DFT results

With DFT (r2SCAN), we obtain for orthorhombic magnesium germanium nitride (Pna21, No. 33) an E_f of -0.73 eV per atom.
With DFT (r2SCAN), we obtain for copper(I) tetracyanoborate (P-43m, No. 215) a magnetization M of 0.00 μ_B/atom.
Calculations on the (102) surface of chalcopyrite-type CuPN2 with DFT (r2SCAN) yield a surface energy per unit area of 1.65 J/m2.
With DFT (r2SCAN), we obtain for antiperovskite Fe3NiN a shear modulus G of 58 GPa and a modulus of elasticity of 158 GPa.
With PBEsol with the coupling to phonons, we obtain for the lutetium molybdenum sulfide LuMo6S8 (R-3, No. 148) a Sommerfeld coefficient of 22.56 mJ/(mol K²).
With DFT (r2SCAN), we obtain for Ta4BeB3 (Pmm2) a density ρ of 13.71 g/cc, an energy relative to competing phases of -11 meV/atom, a crystal binding energy relative to isolated atoms of 7.55 eV per atom and a D(E_F) of 0.21 per eV per atom.
As measured, CuAlO2 (R-3m) has a volume of 10.04 Å³/atom (diffraction). Calculations on delafossite copper aluminum dioxide (R-3m, No. 166) with DFT (r2SCAN) yield a cell volume per atom of 9.9 A^3/atom.
With DFT (r2SCAN), we obtain for Al2TeS2 (I41md) an E_f of -1.03 eV per atom.
As measured, Ba2PbO4 (I4/mmm) has a volume of 17.53 Å³/atom (diffraction). With r2SCAN+rVV10, we obtain for Ruddlesden-Popper barium orthoplumbate a cell volume per atom of 17.5 A^3/atom.
With DFT (r2SCAN), we obtain for intermetallic MgCoNi (Amm2, No. 38) a magnetization M of 0.66 μ_B/atom.
Calculations on O5 Si1 V2 (Fddd, No. 70) with r2SCAN+U yield an E_f of -2.75 eV per atom.
With hybrid DFT (HSE06), we obtain for CaC2-type strontium acetylide a computed electronic band gap of 2.95 eV.
Experiment gives As2S5 (amorphous) a formation enthalpy of -34.76 kcal/mol (298 K). With DFT (r2SCAN), we obtain for diarsenic pentasulfide (P-1, No. 2) an E_f of -0.03 eV per atom.
With r2SCAN+rVV10, we obtain for the (102) surface of calcium mercury zinc telluride CaHgZn2Te4 (I-42m, No. 121) an ionization potential (IP) of 5.86 eV.
Calculations on the cesium sodium cobalt oxide Cs2Na4Co2O5 (P42/mnm, No. 136) with r2SCAN+rVV10 yield a cell volume per atom of 16.4 A^3/atom.
With hybrid DFT (HSE06), we obtain for tetrafluorobenzoquinone (P21/c, No. 14) a computed electronic band gap of 2.74 eV.